Computed values

Formula  Space group  Case  Theory  Remark  Result  experiment
intermetallic Ti3Pd2  I4/mmm  -  revTPSS  -  electronic DOS in a window of about ±0.2 eV centered on the Fermi energy 1.143 states/eV per atom  -
intermetallic Ta2MoIr  P4/mmm  same cell size and shape as Ta2MoCo  optB88-vdW  -  electronic DOS in a window of about ±0.2 eV centered on the Fermi energy 0.609 states/eV per atom; mean Fermi speed 4.883 10⁵ m/s  -
barium vanadium oxide (Ba2VO4)  I4/mmm  -  PET-OMat-S (machine-learned potential)  -  elastic constant C44 33.76 GPa; Poisson's ratio (Voigt–Reuss–Hill average) 0.280; polycrystalline longitudinal elastic wave velocity v_l 5.072 km/s; S-wave velocity of the polycrystalline material 2.804 km/s; Debye temperature derived from elastic moduli 370.6 K  -
BiCdLi2MgSb  Pmm2  -  PET-MAD-S 1.6 (machine-learned potential)  -  highest Γ-point phonon frequency of the simulation cell 311.5 1/cm; mixing energy relative to Li2MgCdBi2 and Li2MgCdSb2 in the P-4m2 structure 0.388 meV per atom  -
intermetallic YLaRu2Sn2  P4mm  -  DFT (r2SCAN)  -  electronic DOS in a window of about ±0.2 eV centered on the Fermi energy 0.654 states/eV per atom; Drude ħω_p (rms average over x, y and z) 2.699 eV; bare in-plane plasma frequency ω_p,ab 2.852 eV; unscreened plasma frequency along c 2.362 eV; orientation-averaged ρλ product 22.40 10⁻¹⁶ Ω m²; ρλ perpendicular to the c-axis 19.43 10⁻¹⁶ Ω m²  -
titanium tantalum niobium carbide (TiTa2Nb3C3)  R3  -  hybrid DFT (HSE06)  -  formation enthalpy -0.73 eV per atom  -
B4 MgSe  -  -  hybrid DFT (HSE06)  -  calculated electronic band gap 3.64 eV  MgSe (zinc blende, F-43m): band gap = 4.05 eV (300 K)
KLiRbTe4V  I-4  -  SCAN+rVV10  -  V/N 36.8 Å3/atom  -
Be3S5Se3Zn5  P3m1  -  DFT (PBEsol)  -  reciprocal of the direction-averaged inverse hole effective mass 0.382 m_e; modulus of rigidity (Hill average) 36.50 GPa; Young's modulus (Voigt–Reuss–Hill average) 94.58 GPa; elastic constant C11 123.4 GPa; elastic constant C12 53.43 GPa  -
MoPtAl2  P4/mmm  -  optB88-vdW  -  V/N 15.1 Å3/atom  -
MnNi5Sn2N2  I4/mmm  -  DFT (PBEsol)  doubtful: the cell and its end members may not have kept one structure  mixing energy relative to Mn3SnN and Ni3SnN in the Pm-3m structure -18.16 meV per atom  -
SiGe4C  P3m1  +1.5% uniaxial strain along [1-100]  DFT (r2SCAN)  -  electronic DOS in a window of about ±0.2 eV centered on the Fermi energy 0.072 states/eV per atom; E_strain 1.767 meV per atom; uniaxial stress (tension positive) 2.030 GPa  -
NiInCu2  I-4m2  -  r²SCAN+rVV10  -  V/N 13.2 Å3/atom  -
titanium nickel antimonide (TiNi5Sb)  P4/mmm  -  DFT-LDA  -  V/N 12.7 Å3/atom  -
cadmium zinc oxide (CdZn2O3)  P31m  -  DFT (r2SCAN)  without LO-TO splitting  ω_max(Γ) 560 1/cm  -
Ge4MgSSe4  R3m  -  DFT (r2SCAN)  -  lowest Γ-point phonon frequency excluding acoustic modes (imaginary reported as negative) 27.58 1/cm  -
Rb2HgGeSe4  I-42m  -  PET-OMat-S (machine-learned potential)  -  modulus of rigidity (Hill average) 7.57 GPa; Young's modulus (Voigt–Reuss–Hill average) 19.81 GPa; elastic constant C11 27.99 GPa; elastic constant C12 9.99 GPa; elastic constant C13 6.31 GPa; elastic constant C33 61.00 GPa  -
cesium sodium cadmium antimonide (CsNaCd2Sb2)  P-3m1  -  sX-LDA  doubtful: the gap is so narrow that the bands may be crossed or inverted  calculated direct band gap 0.133 eV  -
barium silver cadmium arsenide (Ba3Ag2Cd2As4)  P-3m1  -  WC  -  formation enthalpy -0.76 eV per atom  -
intermetallic ScNbSn  P4/nmm  -  PET-OMAD-S (machine-learned potential)  -  highest Γ-point phonon frequency of the simulation cell 231.7 1/cm  -
SSeZn2  Cm  -  optB86b-vdW  -  calculated electronic band gap 1.51 eV  -
ceria (CeO2)  Fm-3m  -2.4% biaxial strain in the (001) plane, other dimensions held  DFT (r2SCAN)  -  calculated electronic band gap 2.30 eV  unstrained CeO2 (cubic, Fm-3m): band gap = 3.2 eV
Ag2MgS4Si  P-42m  -  DFT (r2SCAN)  -  lowest Γ-point phonon frequency excluding acoustic modes (imaginary reported as negative) 38.08 1/cm; directionally averaged lattice thermal conductivity κ_L at 300 K 1.255 W/m-K; lattice thermal conductivity κ_⊥ (normal to c) at 300 K 1.460 W/m-K; average lattice thermal conductivity of the isotopically pure crystal at 300 K 1.262 W/m-K  -
intermetallic RhPt3  Pm-3m  -  DFT (r2SCAN)  -  calculated electronic band gap 0.00 eV  -
intermetallic Sr2PtAl  R3m  -2% [11-20] uniaxial strain  hybrid DFT (HSE06)  -  calculated electronic band gap 0.00 eV  -
mercury telluride (HgTe)  P3221  -  hybrid DFT (HSE06)  -  V/N 33.3 Å3/atom  HgTe (F-43m): volume = 33.85 Å³/atom (diffraction)
AlAs3BiGa3  R3m  -  DFT (PBEsol)  -  formation enthalpy -0.19 eV per atom  -
wurtzite CdS  P63mc  -2% uniaxial strain along [11-20]  vdW-DF-C09  -  E_strain 1.321 meV per atom; uniaxial stress (tension positive) -0.835 GPa  -
3R-MoS2  -  -  HSE06+D3  -  lowest Γ-point phonon frequency excluding acoustic modes (imaginary reported as negative) 301.2 1/cm  -
cesium vanadium chloride (CsVCl6)  F-43m  -  AM05  -  formation enthalpy -1.25 eV per atom  -
MgAuSb  F-43m  on the lattice of MgPtSb  r²SCAN-L  -  electronic DOS in a window of about ±0.2 eV centered on the Fermi energy 0.133 states/eV per atom  -
magnesium tungsten fluoride (MgWF6)  Fm-3m  -  DFT (PBEsol)  -  polycrystalline longitudinal elastic wave velocity v_l 5.340 km/s; S-wave velocity of the polycrystalline material 2.736 km/s; Debye temperature derived from elastic moduli 367.8 K  -